We ran PBE+U on Sr2InVO5 (Ima2) and found that its energy of formation is -2.6 eV/atom.
When Ga2NP (P3m1) (-1.2% biaxial strain in the (0001) plane) is calculated with PET-OMAD-S (machine-learned potential), the energy relative to the unstrained cell is 2.836 meV/atom and the mean in-plane stress, positive in tension is -2.486 GPa.
We ran LDA (VWN) on Ta4NbC5 (R-3m) (-3% uniaxial strain along [0001]) and found that its calculated band gap is 0.0 eV.
We ran LDA on eta′-Cu6Sn5 and found that its volume is 17 Å³/atom. In experiments on Cu6Sn5 (C2/c), the volume is 17.78 Å³/atom (diffraction).